Computed values

Compound & Space group & Functional & Remark & Result & lab value \\
\hline
GaPtSr2 & P21/m, no. 11 & DFT (r2SCAN) & - & states at the Fermi level per eV per atom of its element (Sr 4d) 0.39; states at the Fermi level per eV per atom of its element (Pt 5d) 0.22; states at the Fermi level per eV per atom of its element (Ga 4s) 0.031; states at the Fermi level per eV per atom of its element (Ga 4p) 0.72 & - \\
RhCoCr2 & Pmmm, no. 47 & DFT (r2SCAN) & - & formation energy 0.0 eV/atom & - \\
FeMn5O12 & C2/m, no. 12 & r2SCAN+U+rVV10 & - & volume 10 Å³/atom & - \\
AgCu8 & I4/mmm, no. 139 & DFT (r2SCAN) & - & permittivity at 633 nm (ε1) -11; permittivity at 633 nm (ε2) 7.8 & - \\
MoAg6F12 & R-3, no. 148 & DFT (r2SCAN) & - & elastic constant (C15) 1.1 GPa & - \\
Cr3SBr4Cl3 & P3m1, no. 156 & hybrid DFT (HSE06) & - & computed band gap 2.7 eV & - \\
Cr2Ti2O7 & C2/m & r2SCAN+U & - & electron effective mass 2.20 m_e & - \\
MgZr3Ru2 & P4/mmm & DFT (r2SCAN) & metallic, and in good metals electrons carry most of the heat & bulk over shear modulus 1.94; longitudinal sound speed 5.34 km/s; transverse sound speed 2.95 km/s; mean sound speed 3.29 km/s; Debye temperature 369 K; minimum lattice thermal conductivity 0.89 W/(m K) & - \\
Y2TeSe2 & Immm & r2SCAN+rVV10 shifted to the HSE06 gap & - & refractive index at long wavelengths 2.59; electronic permittivity 6.70; refractive index at 589 nm 2.89; birefringence at long wavelengths 0.180; birefringence at 589 nm 0.299; onset of direct absorption at 1 per μm 2.57 eV & - \\
CoRbBr4 & I41/amd, no. 141 & r2SCAN+U+rVV10 & - & formation energy -0.9 eV/atom & - \\
Zr2Pt & I4/mcm & DFT (r2SCAN) & - & interband ε2 (3 eV) 15; interband ε2 (5 eV) 11 & - \\
MnCaN3 & Cmcm, no. 63 & DFT (r2SCAN) & - & density 3.61 g/cm³ & - \\
TaLi5O5 & C2/m, no. 12 & DFT (r2SCAN) & - & bulk modulus 110 GPa & - \\
Mg5InAl2 & I4/mcm & DFT (r2SCAN) & - & colour CIELAB (L*) 93; colour CIELAB (a*) 0.00; colour CIELAB (b*) 1; colour CIELAB (C*) 1 & - \\
Rb2Cr2O7 & P-1 & DFT (r2SCAN) & - & mean Bader charge (Rb) 0.91 e; mean Bader charge (Cr) 2.17 e; mean Bader charge (O) -0.88 e & - \\
BiSeI & Pnma & r2SCAN+rVV10 & - & field gradient Vzz (I) -26.3 ×10²¹ V/m²; field gradient's asymmetry (I) 0.62; quadrupole coupling size (I) 438 MHz; highest NQR line (I) 123 MHz & - \\
Ho2SiO4Se & Pbcm & DFT (r2SCAN) & - & shear modulus 70.3 GPa; Young's modulus 177 GPa; Poisson ratio 0.26; density 7.54 g/cm³; hydrostatic bulk modulus 123 GPa; universal anisotropy index 0.11 & Ho2SiO4Se (orthorhombic): density = 7.399 g/cm³ (calculated from lattice parameters, X-ray) \\
Rb4CdSi2O7 & P-1 & DFT (r2SCAN) & - & nearest neighbours (Si–O) 1.60 Å; nearest neighbours (Cd–O) 2.19 Å; nearest neighbours (Rb–O) 2.83 Å & - \\
Ga4Co2Fe & I4/mmm, no. 139 & DFT (r2SCAN) & - & log moment slope with log volume 2.29; hydrostatic bulk modulus 132 GPa & - \\
Ga4Pb4GeS12 & P-421c, no. 114 & hybrid DFT (HSE06) & - & computed least direct gap 3.25 eV; computed band gap with spin-orbit coupling 2.83 eV; computed least direct gap with spin-orbit coupling 2.96 eV & band gap = 2.35 eV (optical spectrum), band gap = 2.35 eV (tetragonal, approximate) \\
Al2Ag3F9 & R-3c, no. 167 & DFT (r2SCAN) & - & energy above hull 90 meV/atom; cohesive energy 4.34 eV/atom; density 5.37 g/cm³ & - \\
CmHP4O12 & P-1 & DFT (r2SCAN) & - & mean Bader basin volume (Cm) 17.4 Å³; mean Bader basin volume (H) 1.4 Å³; mean Bader basin volume (P) 2.8 Å³; mean Bader basin volume (O) 16.5 Å³ & - \\
melilite-type ZnSr2Ge2OS6 & - & DFT (r2SCAN) & - & hole mass (in the ab plane) 1.9 m_e; hole mass (along c) 4.5 m_e & - \\
C15H14O4S & P-1, no. 2 & hybrid DFT (HSE06) & - & computed band gap 3.1 eV & - \\
CsBaCoF6 & Imma & r2SCAN+U & - & energy above hull 31 meV/atom; density 4.36 g/cm³ & - \\
IrPS & P213, no. 198 & DFT (r2SCAN) & - & electrons per atom (filled shells, Ir 5d) 7.9; band centre from the valence band top (filled shells, Ir 5d) -2.61 eV; electrons per atom (filled shells, P 3p) 3.3; band centre from the valence band top (filled shells, P 3p) -3.84 eV; electrons per atom (filled shells, S 3p) 4.4; band centre from the valence band top (filled shells, S 3p) -4.36 eV & - \\
NiLaSi2 & R-3m, no. 166 & DFT (r2SCAN) & - & bulk modulus 116 GPa & - \\
NiSbSe & P213, no. 198 & DFT (r2SCAN) & - & mean Bader charge (Ni) 0.08 e; mean Bader charge (Sb) 0.52 e; mean Bader charge (Se) -0.60 e & - \\
Hf2CrLi2S6 & C2/m, no. 12 & r2SCAN shifted to the HSE06 gap & - & refractive index at 589 nm (along a) 2.48; refractive index at 589 nm (perpendicular to the ab plane) 2.40; refractive index at 589 nm (along b) 2.74 & - \\
GaRh4Ca2Ge3 & P-4m2, no. 115 & DFT (r2SCAN) & - & formation energy -0.8 eV/atom & - \\
Na2SrP4O12 & P4/nbm & DFT (r2SCAN) & - & electrons per atom (filled shells, P 3p) 1.1; band centre from the valence band top (filled shells, P 3p) -5.38 eV; electrons per atom (filled shells, O 2p) 5.0; band centre from the valence band top (filled shells, O 2p) -2.55 eV & - \\
Pd3RhFe2 & Cmmm, no. 65 & DFT (r2SCAN) & - & field gradient Vzz (Fe) 1.96 ×10²¹ V/m²; field gradient's asymmetry (Fe) 0.20; field gradient Vzz (Rh) 1.65 ×10²¹ V/m²; field gradient's asymmetry (Rh) 0.45 & - \\